Simulation summary

[DFT (LDA)] KCsF2 (R-3m, #166): calculated minimum direct band gap = 5.917 eV
[DFT-r2SCAN] IrRuO4 (P2_1/c, #14), -4.5% (001) biaxial strain: calculated bandgap = 0.00 eV
[WC] WSe3 (Pm-3m, #221) (remark: doubtful): Fermi velocity averaged over the Fermi surface = 5.572 10⁵ m/s
[GFN1-xTB (tight binding)] AlB5N6 (R32, #155), +0.8% axial strain in the [11-20] direction: hole effective mass m_h* harmonically averaged over directions = 1.434 m_0, energy difference ΔE with respect to the unstrained lattice = 1.101 meV per atom, applied uniaxial stress (σ > 0 for tension) = 4.304 GPa
[DFT-PBE] CoAuAs (P-62m, #189), at 2.5 GPa: N(E) within ~0.2 eV of E_F = 0.967 states/eV per atom, spin polarization near the Fermi level = -59.70 %, maximum local spin moment = 0.996 Bohr magnetons
[DFT-PBEsol] Zn4S3Se (P3m1, #156): mean atomic volume = 20.0 A^3/atom
[DFT-PBEsol] TiBaO3 (Amm2, #38), +2% axial strain in the [010] direction: unit-cell parameter a = 3.930 Å, unit-cell edge length b = 5.798 Å, length of lattice vector c = 5.725 Å, volumetric mass density = 5.936 g/cm3, nearest-neighbor distance averaged over all atoms = 2.060 Å, shortest Ti–neighbor distance in the first coordination shell = 1.859 Å [experiment: TiBaO3 (Amm2): a = 3.981, b = 5.671, c = 5.69 Å (diffraction, on the paper's own axes); unstrained TiBaO3 (tetragonal, P4mm): density = 6.08 g/cm³ (293 K)]
[MACE-MPA-0 (machine-learned potential)] TiBiRu2O6 (R3): lowest zone-center optical phonon frequency (negative if imaginary) = 88.63 cm⁻¹
[HSE06@PBE] Sn5Ge3O8 (Cm), at 1.5 GPa: calculated minimum direct band gap = 2.273 eV
[DFT (LDA)] InSb-I, -0.8% axial strain in the [111] direction: mean atomic volume = 33.9 A^3/atom [experiment: unstrained InSb (F-43m): volume = 34.12 Å³/atom (diffraction)]
[PBE0] zinc-blende ZnS (F-43m): calculated minimum direct band gap = 4.159 eV [experiment: band gap = 3.6 eV (sphalerite)]
[DFT-PBE] Al2GaInSb4 (Pm, #6) (remark: doubtful: the gap is so narrow that the bands may be crossed or inverted): calculated minimum direct band gap = 0.073 eV
[DFT-PBEsol] InGa2AlP4 (Pm), +1% biaxial strain in the (010) plane: calculated bandgap = 0.87 eV
[DFT-r2SCAN] Al4P3As (Amm2, #38), -1.2% (001) biaxial strain: calculated bandgap = 1.51 eV
[DFT-PBE] AlScO3 (R32, #155), -2% (0001) biaxial strain: unit-cell parameter a = 5.009 Å, length of lattice vector c = 13.92 Å, volumetric mass density = 3.950 g/cm3, nearest-neighbor distance averaged over all atoms = 1.955 Å, shortest O–neighbor distance in the first coordination shell = 1.901 Å, largest O–ligand distance in the first coordination shell = 2.009 Å [experiment: unstrained AlScO3 (perovskite, Pnma): density = 4.28 g/cm³]
[PBE+D3(BJ)] SnTaHfS6 (P3m1, #156), at 1 GPa: unit-cell parameter a = 3.517 Å, length of lattice vector c = 17.03 Å, volumetric mass density = 6.104 g/cm3, nearest-neighbor distance averaged over all atoms = 2.519 Å, shortest Hf–neighbor distance in the first coordination shell = 2.517 Å, largest Hf–ligand distance in the first coordination shell = 2.519 Å
[RPBE] Al2Ga (C2/c, #15), at 8 GPa: N(E) within ~0.2 eV of E_F = 0.361 states/eV per atom
[PET-MAD-S 1.6 (machine-learned potential)] TiNbSi4 (F222): E_f = -0.54 eV atom⁻¹
[DFT-r2SCAN] rutile PdO2, at 4 GPa: calculated bandgap = 0.00 eV
[PBEsol+D3(BJ)] ZnMg2CdS3Se (Cm, #8), +1.2% (001) biaxial strain: electron effective mass m* = 0.19 m_0
[GFN1-xTB (tight binding)] bcc Ru: mean atomic volume = 15.2 A^3/atom [experiment: Ru (P63/mmc): volume = 13.55 Å³/atom (diffraction)]
[DFT-r2SCAN] Cd4SSeTe2 (P3m1, #156): unit-cell parameter a = 4.447 Å, length of lattice vector c = 14.51 Å, volumetric mass density = 5.450 g/cm3, nearest-neighbor distance averaged over all atoms = 2.679 Å, shortest Se–neighbor distance in the first coordination shell = 2.658 Å, largest Se–ligand distance in the first coordination shell = 2.691 Å
[DFT-PBE] NbLaBa2O6 (C2/m, #12), -2.4% (001) biaxial strain (remark: doubtful): electron effective mass m* = 0.80 m_0
[DFT-r2SCAN] SnSi3 (P3m1), -1.6% biaxial strain in the (0001) plane: energy difference ΔE with respect to the unstrained lattice = 7.191 meV per atom, average in-plane stress (tensile positive) = -3.120 GPa
[DFT-PBEsol] Al3Co (Pm-3m, #221): E_f = -0.22 eV atom⁻¹ [experiment: Al3Co (phase not stated): formation enthalpy = -36.4 kcal/mol (298 K)]
[PET-OMAD-S (machine-learned potential)] CuPt-ordered Ga2PAs (R3m, #160): mean atomic volume = 21.4 A^3/atom
[PBE+D3(BJ)] Hg2SSe (P3m1, #156), -1.2% (0001) biaxial strain: energy difference ΔE with respect to the unstrained lattice = 2.101 meV per atom, average in-plane stress (tensile positive) = -0.969 GPa
[WC] t-HfO2, +2% (110) biaxial strain, out-of-plane dimension fixed (remark: without LO-TO splitting): highest optical phonon frequency at Γ = 648 cm⁻¹ [experiment: unstrained HfO2 (monoclinic, P21/c): highest zone-centre phonon = 774 cm⁻¹ (highest Raman-active mode, Raman spectroscopy)]
[DFT-HSE06] Zn2Mg2Si4P3N5 (P1, #1), -1% axial strain in the [100] direction: calculated bandgap = 2.56 eV
[DFT-PBE] Bi3Li2NaS6 (C2/m, #12), -1.5% (010) biaxial strain: lowest zone-center optical phonon frequency (negative if imaginary) = 48.29 cm⁻¹, average high-frequency dielectric constant = 9.219, mean long-wavelength refractive index = 3.036
[HSE06@PBE] Zn2HgCdS4 (P3m1, #156): calculated minimum direct band gap = 1.585 eV
[SCAN] osbornite (TiN), +1% (001) biaxial strain: N(E) within ~0.2 eV of E_F = 0.423 states/eV per atom, Fermi velocity averaged over the Fermi surface = 7.105 10⁵ m/s